First-principles data

MACE-MPA-0 (machine-learned potential) gives AlRu₂Ta₃ (space group P4/mmm) a formation energy from the elements of -0.3 eV/atom.
PBE predicts that Ti3NbC4 (space group Pm-3m) (remark: doubtful: it includes the strain energy of another functional's geometry) has a formation energy from the elements of -0.9 eV/atom.
PBEsol predicts that Br₆FeMg₂ (space group Fm3̄m) (remark: doubtful) has a formation energy from the elements of -0.7 eV/atom.
LAK predicts that MgTl₂Y₃ (space group P3̄m1) (remark: doubtful: it includes the strain energy of another functional's geometry) has a formation energy from the elements of -0.2 eV/atom.
r2SCAN gives NbSiC2 (space group P-4m2) a formation energy from the elements of 0.1 eV/atom.
r2SCAN predicts that NiRuSi₂ (space group P4/mmm) has a formation energy from the elements of -0.4 eV/atom.
WC gives GeSi (space group Imm2) a formation energy from the elements of 0.1 eV/atom.
PET-OMat-S (machine-learned potential) predicts that NbZr3N4 (space group P4/mmm) has a formation energy from the elements of -1.6 eV/atom.
r2SCAN predicts that Nb₂TaTi (space group P4mm) has a formation energy from the elements of 0.0 eV/atom.
r2SCAN predicts that Cu₂O₃Zn (space group P3̄m1) has a formation energy from the elements of -0.9 eV/atom.
PBEsol predicts that Li₂SbTl (space group Fm3̄m) has a formation energy from the elements of -0.4 eV/atom.
LDA predicts that MgPt (space group P2₁3) has a formation energy from the elements of -0.7 eV/atom. In the lab, it shows a formation enthalpy of -157 kJ/mol (give or take 0.022, at 298 K, by solution calorimetry).
LDA predicts that Cu3Au-type Pt₃Sn has a formation energy from the elements of -0.4 eV/atom. When it is measured, the formation enthalpy is -200 kJ/mol (give or take 0.022, at 298 K, by direct calorimetry).
PBEsol gives CdSe₂Zn (space group P4̄m2) a formation energy from the elements of -0.6 eV/atom.
LDA gives In3AlSb4 (space group P-43m) a formation energy from the elements of -0.1 eV/atom.
PET-OMAD-S (machine-learned potential) gives CdSe (space group P6₃/mmc) a formation energy from the elements of -0.4 eV/atom. Experimentally, CdSe (α, P63mc) has a formation enthalpy of -142.3 kJ/mol (298.15 K, third law evaluation, transpiration vapour pressure).